Simulation summary

Within GFN1-xTB (tight binding), 2H-WSSe (space group P6_3mc) is found to have a volume of 17.8 A^3/atom.

Ge1 Ni4 Si3 (space group Pm) was studied in WC, where its density of states within about 0.2 eV of the Fermi energy equals 0.254 states/eV per atom.

Ba2ZrTiO6 (space group Amm2) (+2% biaxial strain in the (100) plane, other dimensions held) was studied in RPBE, where its calculated Eg^dir equals 3.326 eV.

Ag4 Al1 Cu3 (space group Pmm2) (+1% (100) biaxial strain) was studied in r2SCAN meta-GGA, where its volume equals 15.0 A^3/atom.

Within GGA-PBEsol, N3 Nb1 Ta2 (space group P-62m) is found to have a volume of 11.2 A^3/atom.

Within DFT-LDA, CsCl-type InBi is found to have a density of states within about 0.2 eV of the Fermi energy of 0.623 states/eV per atom and an average band velocity magnitude at EF of 10.83 10⁵ m/s.

Within GGA-PBE, zinc-blende GaP (space group F-43m) is found to have a volume of 20.8 A^3/atom. As measured, it has a volume of 20.24 Å³/atom (diffraction).

Within r2SCAN meta-GGA, F1 Nb4 O5 Tl1 (space group P4/mmm) is found to have a density of states within about 0.4 eV of the Fermi energy of 0.205 states/eV per atom.

Cr2AlNbSe6 (space group R3) (+0.75% biaxial strain in the (0001) plane) was studied in PET-OMat-S (machine-learned potential), where its volume equals 21.1 A^3/atom.

Ni1 Ti2 Zn1 (space group P4/mmm) (in the unit cell of Mn2NiZn) was studied in GGA-PBEsol, where its mean nearest-neighbor separation equals 2.500 Å and its mean distance d_avg of the 14 nearest atoms from the Ti site equals 2.687 Å.

Within GW (G0W0@PBE), C1 F1 Na1 O3 Zn1 (space group P-6m2) (pressurized to 4 GPa) is found to have a calculated band gap of 4.81 eV.

Within GGA-PBEsol, Hf1 O8 Zr3 (space group Pm) (-1.2% (001) biaxial strain) is found to have a directional harmonic mean hole mass ⟨1/mh*⟩⁻¹ of 2.042 m_0, a strain-induced change in total energy of 3.128 meV per atom and a direction-averaged in-plane stress σip (positive for tension) of -3.450 GPa.